C5Si7 in P3m1 was studied in PBEsol, where its volume per atom equals 12 Å³/atom. Within PBE, O6SnSrZr2 in P4/mmm, No. 123 is found to have a volume per atom of 15 Å³/atom. Within PET-OMat-S (machine-learned potential), ordered Ga0.5Al0.5N in P3m1, No. 156 (-0.5% biaxial strain parallel to (0001)) is found to have a volume per atom of 11 Å³/atom. In the lab, unstrained PdSi (Pnma) shows a volume of 14.51 Å³/atom (diffraction). MnP-type PdSi in Pnma, No. 62 (+2.4% biaxial strain parallel to (010)) was studied in PET-OMAD-S (machine-learned potential), where its volume per atom equals 15 Å³/atom. Within r2SCAN+D3(BJ), NbTi in Cmmm, No. 65 is found to have a volume per atom of 17 Å³/atom. Ge3Si5 in Pm (-0.8% uniaxial strain along [100]) was studied in GFN1-xTB (tight binding), where its volume per atom equals 23 Å³/atom. Within PET-OMat-S (machine-learned potential), ordered ZnSe0.875Te0.125 in R3m, No. 160 (+0.75% strain applied along the [0001] axis) is found to have a volume per atom of 24 Å³/atom. ordered CdS0.25Se0.75 in P3m1, No. 156 was studied in Stillinger-Weber (force field), where its volume per atom equals 27 Å³/atom. Within PBE, C4NbTi3 in R-3m, No. 166 is found to have a volume per atom of 10 Å³/atom. Within vdW-DF2, ordered Hf0.4Zr0.4Ti0.2N in R-3m, No. 166 is found to have a volume per atom of 12 Å³/atom. ordered Ge0.5Si0.5O2 in P6_3mc, No. 186 was studied in rigid-ion Morse (force field), where its volume per atom equals 19 Å³/atom. When InNi2 (P63/mmc) at ambient pressure is measured, the volume is 13.56 Å³/atom (diffraction). Within PET-OMat-S (machine-learned potential), hexagonal InNi2 (at a pressure of 2 GPa) is found to have a volume per atom of 14 Å³/atom. Within PBEsol, Hg3OTe5Zn3 in P3m1, No. 156 is found to have a volume per atom of 28 Å³/atom. AgAu3Be3Mn in R3, No. 146 was studied in PET-OMat-S (machine-learned potential), where its volume per atom equals 14 Å³/atom. In experiments on FePt3 (Pm-3m), the volume is 14.42 Å³/atom (diffraction). isoferroplatinum (FePt3) was studied in r2SCAN (remark: not the ground state), where its volume per atom equals 15 Å³/atom. When AuGeSc (P63mc) is measured, the volume is 18.34 Å³/atom (diffraction). Within PBEsol, AuGeSc in P6_3mc, No. 186 is found to have a volume per atom of 18 Å³/atom. Within PBE, AuCa2InO4 in P4/mmm, No. 123 is found to have a volume per atom of 15 Å³/atom. FeMg3Te4 in P-4m2, No. 115 (+1.2% biaxial strain parallel to (110)) was studied in MACE-MPA-0 (machine-learned potential), where its volume per atom equals 33 Å³/atom. Within PBE+U, Ba2F6Fe in Cmce, No. 64 is found to have a volume per atom of 16 Å³/atom. As measured, O2Sn (P42/mnm) has a volume of 11.91 Å³/atom (diffraction). Within PET-OMAD-S+D3(BJ) (machine-learned potential), rutile O2Sn in P4_2/mnm, No. 136 is found to have a volume per atom of 12 Å³/atom. NbO8Ta2Ti in Cmmm, No. 65 (at a pressure of 4 GPa) was studied in SevenNet-l3i5 (machine-learned potential), where its volume per atom equals 12 Å³/atom. Nb2Si6V in C222, No. 21 was studied in revPBE, where its volume per atom equals 14 Å³/atom. Within PBE+D3(BJ), GaVGe2 in R3m (at 2 GPa) is found to have a volume per atom of 16 Å³/atom. ZrTiSi4 in C2/m (+1.6% biaxial strain in the (100) plane) was studied in PET-MAD-S 1.6 (machine-learned potential), where its volume per atom equals 16 Å³/atom. Within PBE+D3(BJ), V2S3Te in P3m1 is found to have a volume per atom of 18 Å³/atom. Within PBE, CoFeNiPt in Pmmm, No. 47 is found to have a volume per atom of 13 Å³/atom. CuTa in P-6m2, No. 187 was studied in r2SCAN, where its volume per atom equals 15 Å³/atom. Within PBEsol, AgNiSn2 in P-3m1 is found to have a volume per atom of 20 Å³/atom. Within r2SCAN, AuMn in Pm-3m, No. 221 (remark: not the ground state) is found to have a volume per atom of 17 Å³/atom. AsO6PbSb in P312, No. 149 (+1.2% biaxial strain parallel to (0001)) was studied in PBEsol, where its volume per atom equals 14 Å³/atom. As measured, Bi4Pb7Se13 (C2/m) has a volume of 28.80 Å³/atom (300 K, diffraction). Bi4Pb7Se13 in C2/m, No. 12 was studied in LDA, where its volume per atom equals 28 Å³/atom. Ge2O6Sn in P1, No. 1 (ordered, space group P1, 67% unlike pairs) was studied in rigid-ion Morse (force field), where its volume per atom equals 18 Å³/atom.